MAX-phase Ti2GaN / HSE06+D3 / lattice constant a 2.935 Å / lattice constant c 13.089 Å [experiment: a = 3 Å (hexagonal)]
B1 LaS / optB86b-vdW / TO phonon at Γ 265 cm⁻¹
B1 LiBr / LDA / static dielectric constant 11.6 [experiment: static permittivity 12.8 (NaCl structure, 200 K)]
MgBr2 in P-3m1 / optB86b-vdW / lattice constant a 3.841 Å / lattice constant c 6.261 Å [experiment: a = 3.822, c = 6.269 Å (hexagonal)]
CrB-type NbB in Cmcm / PBE+D3 / longitudinal speed of sound 8.57 km/s / transverse speed of sound 5.29 km/s / Debye temperature 776 K [experiment: Debye temperature 566 K (0 K)]
Bi4O3(BO3)2 in P21/c / HSEsol / formation energy -1.68 eV/atom
RuO2 in Pa-3 / HSEsol (remark: in its own antiferromagnetic order) / magnetic moment 0.00 μB/atom
ZrSiS in P4/nmm / PBE0 / Debye temperature 585 K
YCd4O(BO3)3 in Cm, single point on the r2SCAN geometry / HSE06 with spin-orbit coupling / calculated band gap 3.75 eV
Cu3SbSe4 in I-42m / PBE+D3 / lattice constant a 5.646 Å / lattice constant c 11.216 Å [experiment: a = 5.654, c = 11.256 Å (298 K)]
HgF in I4/mmm / HSEsol / lattice constant a 3.667 Å / lattice constant c 10.861 Å [experiment: a = 3.66, c = 10.9 Å (calomel type (D3_1))]
Rb2CuCl4 in Cmce / vdW-DF2 / volume 30.4 Å³/atom [experiment: volume 28.70 Å³/atom (diffraction)]
scacchite (MnCl2) in R-3m / r2SCAN (remark: in its own antiferromagnetic order) / magnetic moment 0.00 μB/atom
huntite-type YAl3(BO3)4 / r2SCAN+rVV10 / elastic constant C33 278 GPa / elastic constant C44 76.4 GPa / elastic constant C66 103 GPa [experiment: C33 270.9 GPa (295 K, ultrasonic pulse-echo), C44 74.9 GPa (295 K, ultrasonic pulse-echo)]
olivine Tm2ZnS4 / optB86b-vdW (remark: 4f levels left out) / calculated band gap 2.29 eV [experiment: band gap 3.6 eV (olivine type)]
hexagonal CdS, geometry: r2SCAN-rVV10 / G₀W₀@r2SCAN / calculated least direct gap 2.48 eV [experiment: band gap 2.53 eV (298 K)]
MgNi3C in Pm-3m / HSEsol / volume 10.5 Å³/atom
CdI2-type CoBr2 / r2SCAN0 / formation energy -1.19 eV/atom [experiment: formation enthalpy -55.5 kcal/mol, or -0.802 eV/atom (298 K)]
USi2 in I41/amd / OFR2 / spin moment of U 1.76 μB
Heusler Ni2VSn in Fm-3m / optB88-vdW / volume 13.8 Å³/atom [experiment: volume 13.74 Å³/atom (diffraction)]
L21 Pd2ZrIn / revTPSS / lattice constant a 6.537 Å [experiment: a = 6.569 Å (polycrystal, 295 K, powder X-ray diffraction)]
pyrochlore Nd2Zr2O7 / r2SCAN+D3 (remark: 4f levels left out) / calculated band gap 4.09 eV
B2 TiOs in Pm-3m / RPBE / formation energy -0.69 eV/atom
BaY2CuO5 in Pnma / PBE / lattice constant a 12.230 Å / lattice constant b 5.695 Å / lattice constant c 7.239 Å [experiment: a = 12.176, b = 5.659, c = 7.133 Å (diffraction, on the paper's own axes)]
zircon-type EuVO4 / HSE06 / calculated least direct gap 3.43 eV
WCl4 in C2/m / HSE06+D3 / spin moment of W 0.00 μB
Tl6SeI4 in P4/mnc / BLYP (remark: it relaxed far from the starting structure) / lattice constant a 10.361 Å / lattice constant c 10.398 Å [experiment: a = 9.178, c = 9.675 Å (diffraction)]
CaTiSiO5 in C2/c / rVV10 / formation energy -3.23 eV/atom [experiment: CaTiSiO5 (titanite, P21/c): formation enthalpy -2603 kJ/mol (298 K)]
Tl2Te in C2/c / HSE06 / calculated band gap 0.97 eV
NaInTe2 in I4/mcm / HSE06 / calculated least direct gap 1.59 eV
alpha-CuN3 / B3LYP / volume 24.3 Å³/atom
hexagonal perovskite Ba5Ta4O15 / PBE0 / volume 14.3 Å³/atom [experiment: volume 14.23 Å³/atom (diffraction)]